crystal & symmetry & method & remark & result & observed \\
\hline
tetragonal Mn₂SbTeTl & P4/nmm, tetragonal & r2SCAN & - & maximum local magnetic moment 4.20 μ_B; μ_0M_s 0.00 T; unsigned degree of spin polarisation at E_F 0.0 %; energy by which FM order is favored over the best competing order -267 meV per magnetic atom & - \\
tetragonal GdOs₂Si₂ & I4/mmm, tetragonal & r2SCAN & - & maximum local magnetic moment 7.09 μ_B; μ_0M_s 1.00 T; unsigned degree of spin polarisation at E_F 14 %; energy by which FM order is favored over the best competing order 6 meV per magnetic atom & - \\
orthorhombic O₅PaU & Pmma, orthorhombic & r2SCAN+rVV10 & - & maximum local magnetic moment 0.88 μ_B; μ_0M_s 0.00 T; energy by which FM order is favored over the best competing order -8 meV per magnetic atom & - \\
Na2FeO3 & C2/c & r2SCAN+U & - & maximum local magnetic moment 3.08 μ_B; μ_0M_s 0.00 T; energy by which FM order is favored over the best competing order -58 meV per magnetic atom & - \\
TlNiCl3 & Pm-3m & r2SCAN+U+rVV10 & - & maximum local magnetic moment 1.63 μ_B; μ_0M_s 0.00 T; energy by which FM order is favored over the best competing order -145 meV per magnetic atom & - \\
rhombohedral BrCl₂IMn₂ & R3m, rhombohedral & r2SCAN+U+rVV10 & - & maximum local magnetic moment 4.53 μ_B; μ_0M_s 0.00 T; energy by which FM order is favored over the best competing order -1 meV per magnetic atom & - \\
orthorhombic BeGdPt₂ & Pnma, orthorhombic & r2SCAN & the magnetic order is undecided & maximum local magnetic moment 7.03 μ_B; μ_0M_s 1.28 T; unsigned degree of spin polarisation at E_F 22 %; energy by which FM order is favored over the best competing order 0.0 meV per magnetic atom & - \\
FeB & Cmcm & PBE & - & maximum local magnetic moment 1.28 μ_B; μ_0M_s 0.00 T; unsigned degree of spin polarisation at E_F 0.0 %; energy by which FM order is favored over the best competing order -1.4 meV per magnetic atom & FeB (Pnma): ordered moment 1.1 μB (for Fe, 4 K, magnetisation), saturation moment per atom 0.56 μB (extrapolated to 0 K) \\
Ba2La3Cu4O11 & I4mm & r2SCAN & - & maximum local magnetic moment 0.50 μ_B; μ_0M_s 0.01 T; unsigned degree of spin polarisation at E_F 15 %; energy by which FM order is favored over the best competing order -18 meV per magnetic atom & - \\
UIrPtGaSi & P4/nmm & r2SCAN & - & maximum local magnetic moment 2.32 μ_B; μ_0M_s 0.00 T; unsigned degree of spin polarisation at E_F 0.0 %; energy by which FM order is favored over the best competing order -49 meV per magnetic atom & - \\
tetragonal FeSbZr₆ & P4₂/mnm, tetragonal & r2SCAN & - & maximum local magnetic moment 3.10 μ_B; μ_0M_s 0.00 T; unsigned degree of spin polarisation at E_F 0.0 %; energy by which FM order is favored over the best competing order -77.8 meV per magnetic atom & - \\
tetragonal CoO₇Sr₂Tl₂ & P-42₁m, tetragonal & r2SCAN & - & maximum local magnetic moment 2.94 μ_B; μ_0M_s 0.00 T; energy by which FM order is favored over the best competing order -26.8 meV per magnetic atom & - \\
tetragonal CuNi₄O₅ & I4/m, tetragonal & r2SCAN+U & - & maximum local magnetic moment 1.71 μ_B; μ_0M_s 1.13 T & - \\
monoclinic AgP₂S₆V & P2/c, monoclinic & r2SCAN & - & maximum local magnetic moment 1.65 μ_B; μ_0M_s 0.00 T & - \\
NaMnSb & P4/nmm & r2SCAN & - & maximum local magnetic moment 4.16 μ_B; μ_0M_s 0.00 T; energy by which FM order is favored over the best competing order -330 meV per magnetic atom & ordered moment 4.08 μB (PbFCl type, for Mn, extrapolated to 0 K) \\
trigonal C₉Cl₈Mn₃Na₂ & P-3m1, trigonal & r2SCAN+rVV10 & the magnetic order is undecided & maximum local magnetic moment 4.42 μ_B; μ_0M_s 0.15 T; energy by which FM order is favored over the best competing order -2 meV per magnetic atom & - \\
CuBe3S4 & I-42m & r2SCAN+rVV10 & - & maximum local magnetic moment 0.28 μ_B; μ_0M_s 0.00 T; unsigned degree of spin polarisation at E_F 0.0 %; energy by which FM order is favored over the best competing order -8 meV per magnetic atom & - \\
Gd4CON2 & R-3m & r2SCAN & the magnetic order is undecided & maximum local magnetic moment 6.94 μ_B; μ_0M_s 0.00 T; unsigned degree of spin polarisation at E_F 0.0 %; energy by which FM order is favored over the best competing order -3 meV per magnetic atom & - \\
orthorhombic Pt₅Sc₂UZr₂ & Cmcm, orthorhombic & r2SCAN & - & maximum local magnetic moment 2.00 μ_B; μ_0M_s 0.00 T; unsigned degree of spin polarisation at E_F 0.0 %; energy by which FM order is favored over the best competing order -10 meV per magnetic atom & - \\
orthorhombic B₆Co₆Mg & Cmmm, orthorhombic & r2SCAN & - & maximum local magnetic moment 1.02 μ_B; μ_0M_s 0.00 T; unsigned degree of spin polarisation at E_F 0.0 %; energy by which FM order is favored over the best competing order -36 meV per magnetic atom & - \\
rhombohedral CuFe₅O₈ & R-3m, rhombohedral & r2SCAN & - & maximum local magnetic moment 3.73 μ_B; μ_0M_s 0.40 T; unsigned degree of spin polarisation at E_F 100 %; energy by which FM order is favored over the best competing order -322.4 meV per magnetic atom & Cu0.5Fe2.5O4 (alloy, Fd-3m): saturation moment per atom 0.7 μB (saturation magnetization at 10 K) \\
FeThI5Br & Cc & r2SCAN+U & the magnetic order is undecided & maximum local magnetic moment 3.66 μ_B; μ_0M_s 0.00 T; energy by which FM order is favored over the best competing order 0.0 meV per magnetic atom & - \\
monoclinic Bi₃GdO₆ & P2₁/m, monoclinic & r2SCAN+rVV10 & - & maximum local magnetic moment 6.87 μ_B; μ_0M_s 0.00 T; energy by which FM order is favored over the best competing order -1 meV per magnetic atom & - \\
tetragonal Al₂CuHf₅ & I4/mcm, tetragonal & r2SCAN & - & maximum local magnetic moment 0.31 μ_B; μ_0M_s 0.20 T; unsigned degree of spin polarisation at E_F 14 %; energy by which FM order is favored over the best competing order 9 meV per magnetic atom & - \\